Calculated properties

Ge2SbGaTe5 (P3m1) was studied in rev-vdW-DF2, where its volume equals 28.4 A^3/atom.
monoclinic Co2GeSi (#4) (+1.2% uniaxial strain along [001]) was studied in DFT-r2SCAN, where its volume equals 11.3 A^3/atom.
Within PET-MAD-S 1.6 (machine-learned potential), monoclinic hafnium dioxide (+0.8% uniaxial strain along [010]) is found to have a volume of 11.6 A^3/atom. Experiment gives unstrained HfO2 (P21/c) a volume of 11.53 Å³/atom (diffraction).
rhombohedral AlGa2InSb4 (#160) (-1.5% biaxial strain in the (0001) plane) was studied in PET-MAD-S 1.6 (machine-learned potential), where its volume equals 29.9 A^3/atom.
Within SevenNet-0 (machine-learned potential), monoclinic Mo7WN8 (#10) (+1% biaxial strain in the (100) plane) is found to have a volume of 10.3 A^3/atom.
Hf2Zr4C3N3 (Cm) was studied in DFT-PBEsol, where its volume equals 12.1 A^3/atom.
rhombohedral GaIn3O6 (#146) was studied in r2SCAN+D3(BJ), where its volume equals 11.8 A^3/atom.
Within r2SCAN+D3(BJ), α-silver difluoride (-3% uniaxial strain along [100]) is found to have a volume of 13.5 A^3/atom. Experiment gives unstrained AgF2 (Pbca) a volume of 13.80 Å³/atom (diffraction).